We ran PET-MAD-S 1.6 (machine-learned potential) on Sn2Hg2SeTe3 in R-3m and found that its average volume per atom is 29.1 A^3/atom.
We ran MACE-MPA-0 (machine-learned potential) on Sc₄IrNi₂Zn in R3̄m, No. 166 (under uniaxial strain of -0.5% in the [11̄00] direction) and found that its average volume per atom is 16.9 A^3/atom.
We ran MACE-MPA-0 (machine-learned potential) on OsNiF6 in R-3 and found that its average volume per atom is 13.0 A^3/atom.
When Zr₂WNb₂C₅ in R3̄m, No. 166 is calculated with PET-OMAD-S (machine-learned potential), the average volume per atom is 11.4 A^3/atom.
When Nb2Ni3Si4 in P-3m1 is calculated with PBEsol, the average volume per atom is 14.2 A^3/atom.
We ran PET-OMat-S (machine-learned potential) on VMnFeMg in P4̄3m, No. 215 and found that its average volume per atom is 13.7 A^3/atom.
We ran GAM on LaZr₂Sn in Cmcm, No. 63 and found that its average volume per atom is 28.5 A^3/atom.
When TiMo₂S₆ in Cm, No. 8 ((100) in-plane biaxial strain of +2%) is calculated with r2SCAN+D3(BJ), the average volume per atom is 18.4 A^3/atom.
We ran PET-MAD-S 1.6 (machine-learned potential) on CuAsN₂ in P1, No. 1 and found that its average volume per atom is 11.7 A^3/atom.
When TiO₂ in P6₃/mmc, No. 194 (6 GPa) is calculated with GFN1-xTB (tight binding), the average volume per atom is 19.7 A^3/atom. When TiO2 (P42/mnm) at ambient pressure is measured, the volume is 10.40 Å³/atom (diffraction).
We ran rev-vdW-DF2 on VMo₂TaO₈ in P3m1, No. 156 and found that its average volume per atom is 11.5 A^3/atom.
We ran HSE06 on H-phase Ti₂AlC ((101̄0) in-plane biaxial strain of +3%) and found that its average volume per atom is 14.4 A^3/atom.